HfZrCl8 (hafnium zirconium chloride) [P2, monoclinic] was studied in DFT (LDA), where its volume equals 24 Å³ per atom.
Within DFT-r2SCAN, GeSi2O6 [C2, monoclinic] (remark: doubtful) is found to have a hole mass (harmonic mean over directions) of 3.464 m_e.
Within DFT-PBEsol, B2 CoGa [Pm-3m] is found to have a density of states within about 0.2 eV of the Fermi level of 0.596 states/eV per atom and a mean Fermi velocity of 2.655 10⁵ m/s.
Al4Ga3BN8 [Pm] was studied in PET-OMat-S (machine-learned potential), where its lowest optical phonon at the zone centre (negative if imaginary) equals -312.2 cm⁻¹.
Cu2AlGaO4 (copper aluminum gallium oxide) [P-3m1, trigonal] was studied in DFT-r2SCAN, where its shear modulus (Hill average) equals 76.29 GPa, its Young's modulus (Hill average) equals 200.7 GPa, its elastic constant C11 equals 286.0 GPa, its elastic constant C12 equals 88.24 GPa and its elastic constant C13 equals 100.4 GPa.
In the lab, AlP (F-43m) shows an electronic permittivity of 7.54 and a refractive index of 3.03 (near band-gap wavelength). Within DFT-PBE, zinc-blende AlP [F-43m] is found to have a mean electronic relative permittivity of 8.117, a long-wavelength refractive index (mean over directions) of 2.849 and a birefringence (extraordinary less ordinary index) of 0.000.
Sc2BAlN4 [P4/mmm, tetragonal] was studied in PET-OMAD-S (machine-learned potential), where its energy of formation equals -0.8 eV per atom.
Hg3Se2Te [P3m1, trigonal] was studied in DFT-PBEsol, where its energy of formation equals -0.2 eV per atom.
Within LAK, NiPtS2 (nickel platinum sulfide) [P-3m1, trigonal] (remark: doubtful: it includes the strain energy of another functional's geometry) is found to have an energy of formation of -0.1 eV per atom.
Within DFT-PBEsol, MgCd3Hg3Te7 [R3m] (+2% biaxial strain in the (0001) plane) is found to have a strain normal to the (0001) plane of -1.655 %.
A sheet of NbMoS3Se was studied in DFT-PBEsol, where its mean distance to the nearest neighbour equals 2.431 Å, its height between the outermost atoms equals 3.258 Å, its lattice constant a equals 3.265 Å, its lattice constant b equals 5.653 Å and its mean distance from the Nb site to its 6 nearest neighbours equals 2.482 Å.
Within SevenNet-l3i5 (machine-learned potential), LaLuGa2O6 (lanthanum lutetium gallium oxide) [I-42m, tetragonal] (remark: without LO-TO splitting) is found to have a top optical phonon of 704 cm⁻¹.
Within DFT-r2SCAN, MgYCr3O8 [Cm] is found to have a net moment of 0.5 μB per atom.
Within PET-OMAD-S (machine-learned potential), Ge7Si [C2/m, monoclinic] ((001) in-plane biaxial strain of -0.5%) is found to have a volume of 22 Å³ per atom.
TaReMo2P4 [Pmm2] (+2% biaxial strain in the (001) plane) was studied in DFT-r2SCAN, where its density of states within about 0.2 eV of the Fermi level equals 0.395 states/eV per atom.
Within DFT-PBEsol, Sc3AlN4 (scandium aluminum nitride) [R-3m, rhombohedral] is found to have a density of 4.333 g/cm³, a mean distance to the nearest neighbour of 2.174 Å, a lattice constant a of 3.097 Å, a lattice constant c of 30.17 Å and a mean distance from the Al site to its 6 nearest neighbours of 2.112 Å.
NaCrTe2 (sodium chromium telluride) [R-3m, rhombohedral] was studied in DFT-r2SCAN (remark: doubtful: it includes the strain energy of another functional's geometry), where its energy of formation equals -0.8 eV per atom.
Within DFT-PBEsol, Pb2CGe [R3m, rhombohedral] ([0001]–[1-100] shear strain: +5.4%) is found to have a density of states at the Fermi level of 0.257 states/eV per atom, an energy relative to the unstrained cell of 4.828 meV/atom and a shear stress of 1.085 GPa.
A sheet of HfWSe2Te2 was studied in DFT-PBE, where its density of states within about 0.2 eV of the Fermi level equals 0.566 states/eV per atom.
When unstrained GeSe (orthorhombic, Pnma) is measured, the band gap is 1.14 eV (single crystal). Within GW (G0W0 from PBE), orthorhombic germanium monoselenide (uniaxial strain ∥ [001]: +1.5%, transverse dimensions constant) is found to have a calculated band gap of 1.2 eV.
lanthanum lutetium oxide (LaLuO3) [P3m1, trigonal] was studied in DFT-PBE, where its density equals 8.168 g/cm³, its lattice constant a equals 3.764 Å and its lattice constant c equals 5.996 Å.
RuBi2FeO6 (ruthenium bismuth iron oxide) [C2/m, monoclinic] was studied in DFT-r2SCAN, where its calculated band gap equals 0.0 eV.
TaWNbP3 [Cm] was studied in DFT-PBEsol, where its density of states within about 0.2 eV of the Fermi level equals 0.356 states/eV per atom.
Within DFT-PBEsol, the Co-Pd-Ni compound CoPdNi2 [C2/m, monoclinic] is found to have a density of states within about 0.2 eV of the Fermi level of 1.188 states/eV per atom, a mean Fermi velocity of 2.667 10⁵ m/s, a spin polarisation near the Fermi level of -74.28 % and a largest spin moment on one atom of 1.816 μB.
W2Se3Te [P3m1] was studied in HSE06@PBE, where its calculated smallest direct gap equals 1.635 eV.
Experiment gives PtAl2 (Fm-3m) a volume of 17.20 Å³/atom (diffraction). CaF2-type platinum dialuminide was studied in DFT-PBE, where its volume equals 18 Å³ per atom.
Within DFT-PBEsol, SnSiO4 [P2_1, monoclinic] (remark: without LO-TO splitting) is found to have a top optical phonon of 1104 cm⁻¹.
Within DFT-PBE, Cd2ZnSTe2 [P3m1] is found to have a shear modulus (Hill average) of 11.11 GPa, a Young's modulus (Hill average) of 30.49 GPa, an elastic constant C11 of 50.58 GPa, an elastic constant C12 of 34.56 GPa, an elastic constant C13 of 28.31 GPa and an elastic constant C33 of 79.25 GPa.
Within AM05, half-Heusler MnPdSb [F-43m] (no spin) (remark: doubtful: it includes the strain energy of another functional's geometry) is found to have an energy relative to the ferromagnetic start of 1896 meV per Mn atom.
Within DFT-PBE, SnReSe4 (tin rhenium selenide) [P2/m, monoclinic] (under an applied pressure of 1.5 GPa) is found to have a net moment of 0.0 μB per atom.
TaNb3N4 (tantalum niobium nitride) [Pmmm, orthorhombic] was studied in DFT-PBEsol, where its lattice constant a equals 3.096 Å, its lattice constant b equals 4.380 Å, its lattice constant c equals 6.193 Å, its density equals 10.20 g/cm³ and its mean distance to the nearest neighbour equals 2.176 Å.
Within PBE0@PBE, GeSiO4 [Pc] (+1.5% biaxial strain in the (001) plane) is found to have a calculated band gap of 7.4 eV.